DFT results

barium perchlorate (Fddd) was studied in r²SCAN+rVV10, where its volume equals 13.6 Å³/atom. In experiments on it, the volume is 13.84 Å³/atom (298 K, diffraction).
Na4ZnTeO6 (C2) was studied in r²SCAN, where its ΔEf equals -1.70 eV/atom.
Within r²SCAN0, Ba₂YF₇ (C2/c) is found to have a computed min. direct gap of 10.56 eV, a crystal density of 5.52 g cm⁻³ and a decomposition energy ΔEd (compound minus competing phases) of 41 meV atom⁻¹.
PbIn₂O₅ (Pnma) was studied in r²SCAN, where its incompressibility equals 137 GPa.
Within Boltzmann equation in r²SCAN, Sc₄GeTe₄ (C2/m) is found to have a ratio of coherence conductivity κc to total lattice thermal conductivity κL at room temperature (BTE with the r2SCAN functional) of 3.00 % and a r2SCAN BTE mode-averaged phonon linewidth normalized by frequency at room temperature of 1.20 %.
Within HSE06, Cu₂CdSiSe₄ (I4̄2m) is found to have a computed energy gap of 1.52 eV.
ScGaO3 (P63cm) (wavelength: 193, thickness: 2000, diameter: 50, bias: 3, gap: G0W0, bands: semilocal) was studied in G0W0 from r²SCAN, with r²SCAN's spin-orbit correction, where its computed bandgap of the photodiode absorber equals 5.52 eV.
ordered Bi₂Te₂.₅S₀.₅ (Cm) was studied in r²SCAN+rVV10, where its crystal density equals 7.41 g cm⁻³ and its cohesive energy equals 2.83 eV/atom.
Within G0W0 from r²SCAN (with r²SCAN's spin-orbit coupling added), GaAlO₃ (Pna2₁) is found to have a minimum vertical band gap from one-shot GW with spin-orbit coupling of 6.47 eV and a computed direct QP gap minus fundamental QP gap (G_0W_0, SOC included) of 0.00 eV.
Within r²SCAN, the (101) BaCd₄Ge₂ surface (P4₂/mnm) is found to have a γ_surf of 0.61 J/m².
the (0001) YZnSn surface (P6₃/mmc) was studied in r²SCAN+rVV10, where its work function φ equals 2.27 eV.
β-silicon nitride was studied in r²SCAN, where its magnetization M equals 0.00 μB/atom.